Computed values

GeSiN2O [P21] was studied in HSE06@PBE, where its theoretical band gap equals 5.1 eV.

zinc-blende SiGe [F-43m] was studied in MS2, where its theoretical band gap equals 1.0 eV. Experiment gives Si0.5Ge0.5 (alloy, amorphous) an optical gap of 1.45 eV (film, hydrogenated a-Si,Ge:H, about 50 at.% Ge, glow discharge, Tauc plot).

Within DFT-r2SCAN, the (110) surface of L10 CoPt (3.8-Å-thick slab) is found to have a theoretical band gap of 0.0 eV. Experiment gives bulk CoPt (phase not stated) a band gap of 0 eV (metallic, no gap).

Sn5ZnO6 [Pmm2] was studied in vdW-DF, where its theoretical band gap equals 0.4 eV.

A 2D slab of WSTe [R3m] (2-layer-thick film) was studied in DFT-HSE06, where its theoretical band gap equals 0.5 eV.

Within HSE06@PBE, strontium zinc oxysulfide [Cmcm] is found to have a theoretical band gap of 3.7 eV.

K4NaCl5 [I4/m] was studied in DFT-PBEsol, where its theoretical band gap equals 5.0 eV.

Within PW91, half-Heusler yttrium platinum bismuthide is found to have a theoretical band gap of 0.0 eV.

A 2D slab of Mo4Se5STe2 was studied in RPBE, where its theoretical band gap equals 1.3 eV.

WMoIrCu5 [Amm2] was studied in vdW-DF-cx, where its theoretical band gap equals 0.0 eV.

Within revPBE+D3(BJ), the (001) surface of Cu2Zn [Cmcm] (5.5 Å film) is found to have a theoretical band gap of 0.0 eV.

Within DFT-PBEsol, the (110) surface of zirconium silicate [F-43m] (11.7-Å-thick slab) is found to have a theoretical band gap of 1.2 eV. As measured, bulk ZrSiO4 (phase not stated) has a band gap of 6.5 eV (approximate).

Within HSE06@PBE, the (110) surface of chalcopyrite Ga2PAs [I-42d] (9.8 Å film) is found to have a theoretical band gap of 1.4 eV. When bulk Ga2PAs (alloy, F-43m) is measured, the band gap is 2.0 eV (300 K).

Within DFT-PBEsol, a 2D slab of AlGaTeSe is found to have a theoretical band gap of 1.4 eV.

Within DFT-r2SCAN, the (100) surface of zirconium dioxide [Pca21] (8.0-Å-thick slab) (remark: doubtful: the cells may differ in a second way, such as a distortion that only some of them made, so their differences needn't come from the stated change) is found to have a theoretical band gap of 4.1 eV. Experiment gives ZrO2 (phase not stated) a band gap of 5.8 eV (gate oxide).

Within HSE06@PBE, SnSSe [P2/m] is found to have a theoretical band gap of 1.3 eV. Experiment gives SnSSe (alloy, P-3m1) a band gap of 1.59 eV (nanostructure, diffuse reflectance).

ZrSnS4 [P2/m] was studied in DFT-HSE06, where its theoretical band gap equals 0.5 eV.

The (001) surface of galena (lead(II) sulfide) [Fm-3m] (15.0-Å-thick slab) was studied in DFT-PBEsol, where its theoretical band gap equals 0.7 eV. When bulk PbS (Fm-3m) is measured, the band gap is 0.41 eV (direct).

Mg6AlSn [P-6m2] was studied in DFT-PBE, where its theoretical band gap equals 0.0 eV.

A 2D slab of HfSnS2Se2 [Pm] (layer number N = 1) was studied in rev-vdW-DF2, where its theoretical band gap equals 0.0 eV.

Within DFT-r2SCAN, InSc2GaAl2N6 [Cm] is found to have a theoretical band gap of 2.7 eV.

Within PBE+U+D3(BJ), sphalerite (zinc sulphide) is found to have a theoretical band gap of 2.3 eV. Experimentally, it has a band gap of 3.54 eV (β, 300 K).

CsGaSe3 [P21/c] was studied in HSE06@PBE, where its theoretical band gap equals 2.6 eV. In experiments on it, the band gap is 2.17 eV (monoclinic, one-dimensional chains with diselenide units, powder, UV/vis diffuse reflectance).

Within DFT-r2SCAN, a (10-10) surface slab of zirconium nitride (around 8 angstroms thick, outermost zirconium swapped out for molybdenum) is found to have a theoretical band gap of 0.0 eV.